{"compound": "NbVO₄", "space_group": "I4₁md, No. 109", "method": "r2SCAN+U+rVV10", "max. atomic moment [Bohr magnetons]": 1.51, "magnetic polarization J [T]": 0.35, "energy of the lowest non-ferromagnetic order relative to the ferromagnetic state [meV per magnetic atom]": 6}
{"compound": "Ir2B", "space_group": "P42/mnm", "method": "HSE06 hybrid DFT", "max. atomic moment [Bohr magnetons]": 0.30, "magnetic polarization J [T]": 0.22}
{"compound": "ZrWO₄", "space_group": "R3̄m, No. 166", "method": "r2SCAN+U", "max. atomic moment [Bohr magnetons]": 1.12, "magnetic polarization J [T]": 0.00, "energy of the lowest non-ferromagnetic order relative to the ferromagnetic state [meV per magnetic atom]": -2}
{"compound": "SrLaTiO₄", "space_group": "I4mm, No. 107", "method": "SCAN", "max. atomic moment [Bohr magnetons]": 0.53, "magnetic polarization J [T]": 0.00, "absolute value of the spin polarization at E_F [%]": 0.00, "energy of the lowest non-ferromagnetic order relative to the ferromagnetic state [meV per magnetic atom]": -8}
{"compound": "Zr₇MnCo₁₂ZnInSn₆", "space_group": "F4̄3m, No. 216", "method": "r2SCAN meta-GGA", "remark": "the magnetic order is undecided", "max. atomic moment [Bohr magnetons]": 3.25, "magnetic polarization J [T]": 0.00, "absolute value of the spin polarization at E_F [%]": 0.00, "energy of the lowest non-ferromagnetic order relative to the ferromagnetic state [meV per magnetic atom]": -2}
{"compound": "Sc₃AlH", "space_group": "Pm3̄m, No. 221", "method": "r2SCAN meta-GGA", "max. atomic moment [Bohr magnetons]": 0.36, "magnetic polarization J [T]": 0.33, "absolute value of the spin polarization at E_F [%]": 33, "energy of the lowest non-ferromagnetic order relative to the ferromagnetic state [meV per magnetic atom]": 32}
{"compound": "Ag₂NiGa₂Te₅", "space_group": "Cm, No. 8", "method": "HSE06 hybrid DFT", "remark": "the magnetic order is undecided", "max. atomic moment [Bohr magnetons]": 1.23, "magnetic polarization J [T]": 0.06, "energy of the lowest non-ferromagnetic order relative to the ferromagnetic state [meV per magnetic atom]": 5}
{"compound": "C1b MnPtSb", "method": "r2SCAN meta-GGA", "max. atomic moment [Bohr magnetons]": 4.12, "magnetic polarization J [T]": 0.81, "absolute value of the spin polarization at E_F [%]": 43, "energy of the lowest non-ferromagnetic order relative to the ferromagnetic state [meV per magnetic atom]": 125, "lab value": "ordered moment 4.02 μB (for Mn, XMCD sum rules), saturation magnetisation 0.691 T (bulk value, approximate)"}
{"compound": "Sc2GaAl", "space_group": "Amm2", "method": "r2SCAN meta-GGA", "remark": "the magnetic order is undecided", "max. atomic moment [Bohr magnetons]": 0.19, "magnetic polarization J [T]": 0.00, "absolute value of the spin polarization at E_F [%]": 0.00, "energy of the lowest non-ferromagnetic order relative to the ferromagnetic state [meV per magnetic atom]": -1}
{"compound": "Ti4VN4", "space_group": "I4/m", "method": "r2SCAN meta-GGA", "max. atomic moment [Bohr magnetons]": 1.22, "magnetic polarization J [T]": 0.17, "absolute value of the spin polarization at E_F [%]": 36, "energy of the lowest non-ferromagnetic order relative to the ferromagnetic state [meV per magnetic atom]": 30.9}
{"compound": "CsCl-type ZrCu", "method": "r2SCAN meta-GGA", "max. atomic moment [Bohr magnetons]": 0.41, "magnetic polarization J [T]": 0.26, "absolute value of the spin polarization at E_F [%]": 3, "energy of the lowest non-ferromagnetic order relative to the ferromagnetic state [meV per magnetic atom]": 13}
{"compound": "VFe4CoSi2", "space_group": "R3m", "method": "r2SCAN meta-GGA", "max. atomic moment [Bohr magnetons]": 2.81, "magnetic polarization J [T]": 0.00, "absolute value of the spin polarization at E_F [%]": 0.00, "energy of the lowest non-ferromagnetic order relative to the ferromagnetic state [meV per magnetic atom]": -20.9}
{"compound": "Fe2ZnAl3", "space_group": "C2", "method": "r2SCAN meta-GGA", "max. atomic moment [Bohr magnetons]": 2.42, "magnetic polarization J [T]": 0.00, "absolute value of the spin polarization at E_F [%]": 0.00, "energy of the lowest non-ferromagnetic order relative to the ferromagnetic state [meV per magnetic atom]": -14}
{"compound": "Mg₄WO₅", "space_group": "I4/m, No. 87", "method": "r2SCAN+U", "max. atomic moment [Bohr magnetons]": 0.92, "magnetic polarization J [T]": 0.00, "energy of the lowest non-ferromagnetic order relative to the ferromagnetic state [meV per magnetic atom]": -137}
{"compound": "Li₅Cr₂V₅O₁₂", "space_group": "P1, No. 1", "method": "r2SCAN+U", "max. atomic moment [Bohr magnetons]": 2.40, "magnetic polarization J [T]": 0.00, "energy of the lowest non-ferromagnetic order relative to the ferromagnetic state [meV per magnetic atom]": -102}
{"compound": "LiMg₂FeO₄", "space_group": "Pmn2₁, No. 31", "method": "r2SCAN+U+rVV10", "max. atomic moment [Bohr magnetons]": 3.79, "magnetic polarization J [T]": 0.00, "energy of the lowest non-ferromagnetic order relative to the ferromagnetic state [meV per magnetic atom]": -3}